hexagonal RbBr in P63/mmc
functional: PET-MAD-S 1.6 (machine-learned potential)
V/N: 41.6 Å³ per atom
measured: RbBr (Fm-3m): volume = 40.65 Å³/atom (diffraction)